With DFT-LDA, we obtain for Heusler HfAu2In a mean atomic volume of 18.3 Å³ per atom. When it is measured, the volume is 17.28 Å³/atom (diffraction).
With GFN1-xTB (tight binding), we obtain for ordered Si0.5Ge0.25Sn0.25 (Pmm2, no. 25) (+0.75% biaxial strain in the (001) plane) a mean atomic volume of 24.8 Å³ per atom.
With GGA-PBE, we obtain for Nb2BAs (P6_3/mmc, no. 194) a mean atomic volume of 15.0 Å³ per atom.
With GGA-PBEsol, we obtain for ScAg2Al (Fm-3m, no. 225) a mean atomic volume of 17.3 Å³ per atom. Measurements on it find a volume of 17.68 Å³/atom (diffraction).
With optB86b-vdW, we obtain for rock-salt yttrium arsenide (-4.5% biaxial strain in the (001) plane) a mean atomic volume of 22.4 Å³ per atom. Experimentally, unstrained YAs (Fm-3m) has a volume of 24.21 Å³/atom (diffraction).
With PET-OMat-S (machine-learned potential), we obtain for HP3-silicon disulfide (-3% biaxial strain in the (001) plane) a mean atomic volume of 22.6 Å³ per atom. In the lab, unstrained SiS2 (I-42d) shows a volume of 21.34 Å³/atom (diffraction).
With GFN1-xTB (tight binding), we obtain for face-centered cubic platinum a mean atomic volume of 17.3 Å³ per atom. As measured, Pt (Fm-3m) has a volume of 15.09 Å³/atom (diffraction).
With GGA-PBEsol, we obtain for ordered Mg2Sn0.75Ge0.25 (Pm-3m, no. 221) a mean atomic volume of 24.5 Å³ per atom.
With GGA-PBEsol, we obtain for marcasite-type RuAs2 (Pnnm) a mean atomic volume of 16.6 Å³ per atom. As measured, RuAs2 (Pnnm) has a volume of 16.61 Å³/atom (diffraction).
Calculations on RbLiI2 (P4/mmm) with PET-OMAD-S (machine-learned potential) yield a mean atomic volume of 39.8 Å³ per atom.
With EAM (force field), we obtain for Ta (Im-3m) a mean atomic volume of 18.0 Å³ per atom. Measurements on Ta (Im-3m) find a volume of 18.06 Å³/atom (diffraction).
Calculations on YScAlN3 (P3m1) with LAK yield a mean atomic volume of 11.6 Å³ per atom.
With PET-OMAD-S (machine-learned potential), we obtain for alpha-germanium telluride (R3m, no. 160) (at 4.5 GPa) (remark: doubtful) a mean atomic volume of 23.8 Å³ per atom. Experimentally, GeTe (Fm-3m) at ambient pressure has a volume of 27.16 Å³/atom (diffraction).
Calculations on NbO (Pm-3m) with DFT-LDA yield a mean atomic volume of 12.0 Å³ per atom. Measurements on it find a volume of 12.44 Å³/atom (diffraction).
With PET-MAD-S 1.6 (machine-learned potential), we obtain for ordered ZnSe0.5Te0.5 (P-4m2, no. 115) (+1% uniaxial strain along [001]) a mean atomic volume of 25.6 Å³ per atom.
With GGA-PBE, we obtain for rock-salt NaCl (Fm-3m) a mean atomic volume of 23.0 Å³ per atom. Experimentally, it has a volume of 22.43 Å³/atom (298 K, diffraction).
Calculations on omega-phase titanium (at 6 GPa) with DFT-LDA yield a mean atomic volume of 15.2 Å³ per atom. Experiment gives Ti (P63/mmc) at ambient pressure a volume of 17.66 Å³/atom (diffraction).
With PET-MAD-S 1.6 (machine-learned potential), we obtain for zinc-blende GaSb (F-43m) (-3.6% biaxial strain in the (001) plane) a mean atomic volume of 27.8 Å³ per atom.
With r²SCAN, we obtain for orthorhombic iron diselenide (at 6 GPa) a mean atomic volume of 15.8 Å³ per atom. In experiments on FeSe2 (Pnnm) at ambient pressure, the volume is 16.58 Å³/atom (diffraction).
Calculations on B2 MgAg (Pm-3m) with DFT-LDA yield a mean atomic volume of 17.0 Å³ per atom. Experimentally, MgAg (Pm-3m) has a volume of 18.00 Å³/atom (diffraction).
Calculations on gamma titanium aluminide with EAM (force field) yield a mean atomic volume of 17.4 Å³ per atom.
With r²SCAN, we obtain for hcp cadmium (P6_3/mmc, no. 194) (remark: doubtful: it relaxed to a cell whose proportions differ from the given one's by over 8%) a mean atomic volume of 22.0 Å³ per atom. As measured, Cd (P63/mmc) has a volume of 21.59 Å³/atom (diffraction).
Calculations on fluorite-type cobalt disilicide with GGA-PBEsol yield a mean atomic volume of 12.5 Å³ per atom. Experimentally, it has a volume of 12.87 Å³/atom (diffraction).
With r²SCAN, we obtain for In3BN4 (R-3m, no. 166) a mean atomic volume of 10.9 Å³ per atom.